Compound & Symmetry & System & Functional & Result & expt. \\
\hline
AgPN2 & I-42d & - & PBEsol, with HSE06's band energies & p-type weighted mobility μ$_p$(m$_d$*/m$_0$)^(3/2) 160 cm2/V·s; ab-plane hole mobility μ$_h$ for tetragonal, trigonal or hexagonal symmetry 49 cm2/V·s & - \\
wurtzite-derived Zn$_2$SbN$_3$(310) & No. 36 & - & r2SCAN & surface energy σ 1.57 J m⁻² & - \\
orthorhombic yttrium tungsten boride (YWB$_4$) & No. 55 & temperature: 300, mass of: B, mass: 40.0 & Boltzmann equation in r2SCAN, with B's mass set to 40 & average lattice thermal conductivity at 300 K (BTE, r2SCAN) with the atomic mass of one element changed 19.48 W/m·K; phonon thermal conductivity κ$_{ph}$ in the highest-κ direction at 300 K, from the Boltzmann equation with r2SCAN and a modified mass for one element 22.71 W/m·K; lowest directional κ$_L$ at 300 K (r2SCAN, phonon BTE, mass of one element altered) 16.85 W/m·K; κ$_{lat}$ anisotropy ratio (max/min) at 300 K from the r2SCAN phonon BTE with mass substitution on a single element 1.35; isotopically pure average lattice thermal conductivity at 300 K (r2SCAN, BTE, one element's mass changed) 20.91 W/m·K; average phonon linewidth-to-frequency ratio at 300 K from the r2SCAN Boltzmann transport equation with the mass of one element modified 0.31 % & - \\
La3ZnO & Cmcm & - & r2SCAN & magnetic moment per atom 0.00 Bohr magnetons per atom & - \\
Cs2ZnSnTe4 & I-42m & - & r2SCAN+rVV10 & shear elastic modulus 11 GPa; modulus of elasticity 29 GPa & - \\
C40 TaSi$_2$ & No. 181 & - & Eliashberg theory (on r2SCAN's linear response, with PBEsol's spin-orbit correction) & product λ⟨ω²⟩ of EPC constant and mean square phonon frequency in r2SCAN, with any SOC correction 338 meV²; logarithmic moment ω$_{log}$ of the Eliashberg spectral function at the r2SCAN level, after any spin-orbit correction 23.5 meV & - \\
triclinic calcium aluminum nitride (Ca$_3$Al$_3$N$_5$) & No. 2 & - & r2SCAN+rVV10 with independent particles and HSE06's gap & ν$_d$ 22.7; polarization-dependent absorption edge shift 0.21 eV; electronic contribution to the relative permittivity at the independent-particle level 4.56; photovoltaic efficiency limit for an absorber thickness of 500 nm 0.0 %; abs. coeff. (589 nm) 0.00 per μm & - \\
cubic ordered Sr$_{0.5}$Ca$_{0.5}$Al$_2$ & No. 216 & - & r2SCAN & E$_f$ -0.31 eV atom⁻¹ & - \\
rhombohedral barium lutetium oxide (Ba$_3$Lu$_4$O$_9$) & No. 146 & - & a fit to the RPA's screening (on r2SCAN's bands) & screening parameter 1.40 Å⁻¹ & - \\
rhombohedral lanthanum tin oxide (LaSnO) & No. 166 & - & HSE06 & magnetic moment per atom 0.00 Bohr magnetons per atom & - \\
Ti4ZnBi2 & I4/mcm & - & r2SCAN & highest magnetic moment on any atom 0.94 μ_B; magnetisation μ$_{0M}$ 0.41 T; magnitude of the spin polarization at the Fermi level 22 %; energy by which FM order is favored over the best competing order 14 meV per magnetic atom & - \\
cubic intermetallic ScHfMo$_4$ & No. 216 & - & r2SCAN & magnetic moment per atom 0.00 Bohr magnetons per atom & - \\
rhombohedral calcium platinum oxide (Ca$_2$Pt$_3$O$_8$) & No. 166 & - & r2SCAN & E$_f$ -1.55 eV atom⁻¹ & - \\
Zn5In2S8 & I-4m2 & - & r2SCAN & E$_f$ -0.89 eV atom⁻¹ & - \\
tetragonal intermetallic Ba$_5$CdZn$_2$ & No. 140 & - & r2SCAN+rVV10, with independent particles & optical constant k of the film at 193 nm 1.07; n$_{film}$(193 nm) 0.65 & - \\
monoclinic SrTi(PO$_4$)$_2$ & No. 15 & - & r2SCAN & lattice thermal conductivity along the a axis at 300 K from the Boltzmann transport equation with r2SCAN 1.90 W/m·K; component of the lattice thermal conductivity tensor along b at 300 K (DFT-r2SCAN, BTE) 3.42 W/m·K; lattice thermal conductivity along [001] at 300 K obtained by solving the BTE with r2SCAN force constants 2.52 W/m·K; thermal-conductivity-weighted median phonon mean free path at 300 K from r2SCAN BTE calculations 12.6 nm; lattice contribution to the thermal conductivity at 300 K (directional average, single isotope per element, r2SCAN + BTE) 2.61 W/m·K; r2SCAN BTE 4ph share of heat-carrying phonon scattering at T = 300 K 10.3 % & - \\
triclinic strontium iron oxide (Sr$_2$Fe$_3$O$_8$) & No. 2 & - & HSE06 & phonon mean free path at which the normalized cumulative κ$_L$ reaches 0.5 (BTE with HSE06, T = 300 K) 17.2 nm; proportion of heat-carrying phonon scattering due to 4-phonon interactions at 300 K (Peierls-Boltzmann equation, HSE06 hybrid functional) 11.0 %; Δκ$_L$/κ$_L$ from natural to isotopically pure composition (HSE06, 300 K) 0.16 % & - \\
rhombohedral intermetallic Pt$_2$AuPb$_4$ & No. 166 & - & r2SCAN, harmonic & maximum phonon energy ħω_max (r²SCAN) 140 cm⁻¹; lowest cell-doubling phonon frequency (r2SCAN, negative if imaginary) 19 cm⁻¹; upper-to-lower edge frequency ratio of the lowest phonon band gap (r2SCAN, 1 if no gap) 1.07; one-dimensional root-mean-square displacement of platinum at 0 K from r2SCAN 0.03599 Å; platinum mean force constant ⟨F⟩ calculated with r2SCAN 92 N/m; one-dimensional root-mean-square displacement of platinum at 298 K from r2SCAN 0.108 Å & - \\
LaNb2Ge2 & I4/mmm & (116) surface & PBEsol & surface energy σ 1.75 J m⁻² & - \\
orthorhombic Cu$_2$MgSiS$_4$ & No. 31 & - & r2SCAN+rVV10 & V/N 18.4 Å^3/atom & volume 18.83 Å³/atom (293 K, diffraction) \\
cubic intermetallic Sc$_{12}$Ni$_6$Bi & No. 204 & - & r2SCAN, harmonic & lowest optical phonon frequency ω$_{opt}$(Γ) in r2SCAN (< 0 if imaginary) -21 cm⁻¹; highest optical phonon frequency at the Gamma point calculated with r2SCAN without LO/TO splitting 292 cm⁻¹; lowest cell-doubling phonon frequency (r2SCAN, negative if imaginary) -27 cm⁻¹; largest-magnitude imaginary frequency in the r2SCAN phonon spectrum (shown as negative, 0 if none) -27 cm⁻¹; maximum phonon energy ħω_max (r²SCAN) 292 cm⁻¹ & - \\
cubic intermetallic ThPtSn & No. 216 & temperature: 300, mass of: Pt, mass: 58.7 & Boltzmann equation in r2SCAN, with Pt's mass set to 58.7 & average lattice thermal conductivity at 300 K (BTE, r2SCAN) with the atomic mass of one element changed 5.47 W/m·K; phonon thermal conductivity κ$_{ph}$ in the highest-κ direction at 300 K, from the Boltzmann equation with r2SCAN and a modified mass for one element 5.47 W/m·K; lowest directional κ$_L$ at 300 K (r2SCAN, phonon BTE, mass of one element altered) 5.47 W/m·K; κ$_{lat}$ anisotropy ratio (max/min) at 300 K from the r2SCAN phonon BTE with mass substitution on a single element 1.00; isotopically pure average lattice thermal conductivity at 300 K (r2SCAN, BTE, one element's mass changed) 5.55 W/m·K; average phonon linewidth-to-frequency ratio at 300 K from the r2SCAN Boltzmann transport equation with the mass of one element modified 1.45 % & - \\
hexagonal tantalum vanadium gold carbide (Ta$_2$V$_2$AuC$_3$) & No. 194 & - & r2SCAN, from the optical spectrum & plasma frequency of the conduction electrons 2.21 eV & - \\
orthorhombic intermetallic TiSn$_2$ & No. 70 & - & PBEsol with the coupling to phonons & linear specific heat coefficient 9.29 mJ/(mol K²) & - \\
C5N4 & I-4 & temperature: 300 & Boltzmann equation in r2SCAN & mean phonon thermal conductivity at 300 K calculated with the r2SCAN functional 462.78 W/m·K; smallest eigenvalue of the κ$_L$ tensor at 300 K (r2SCAN-BTE) 460.31 W/m·K; anisotropy factor κ$_{lat}$(max)/κ$_{lat}$(min) at T = 300 K from the BTE with the r2SCAN meta-GGA 1.02; mean relative phonon linewidth at 300 K (BTE, r2SCAN) 0.10 %; coherence fraction κ$_C$/(κ$_P$ + κ$_C$) at 300 K from r2SCAN BTE calculations 0.00 % & - \\
orthorhombic Sc$_3$SiS$_2$ & No. 71 & - & r2SCAN & E$_f$ -1.71 eV atom⁻¹ & - \\
orthorhombic Cd$_3$TeSe$_2$ & No. 43 & - & r2SCAN+rVV10 & shear elastic modulus 14 GPa; modulus of elasticity 39 GPa & - \\
tetragonal strontium bismuth oxide (Sr$_5$Bi$_2$O$_2$) & No. 123 & - & derived from AMSET without the carriers' screening of phonons (r2SCAN's bands fitted to HSE06's, with spin-orbit coupling), and from the phonons' Boltzmann equation (r2SCAN) & n-type zT_max at 900 K with κ$_{lat}$ extrapolated from 300 K 0.3839 & - \\
monoclinic barium strontium antimonide (Ba$_2$SrSb$_2$) & No. 14 & (010) face & r2SCAN+rVV10 & surface energy σ 0.61 J m⁻² & - \\
rhombohedral potassium nickel phosphide (KNi$_4$P$_2$) & No. 166 & - & r2SCAN & theoretical E$_g$ 0.00 eV & - \\
almandine garnet Fe$_3$Al$_2$Si$_3$O$_{12}$ & - & - & derived from displacements and Berry phases for the dielectric response (r2SCAN+U) & mean infrared-active phonon frequency 160 cm⁻¹ & - \\
tetragonal strontium gallium tantalum oxide (Sr$_2$GaTaO$_6$) & No. 87 & neutral point defect V$_{\mathrm{O}}$ & r2SCAN with the RPA's correction & RPA-corrected E$_f$(V$_X$) for the most electronegative element X 6.11 eV & - \\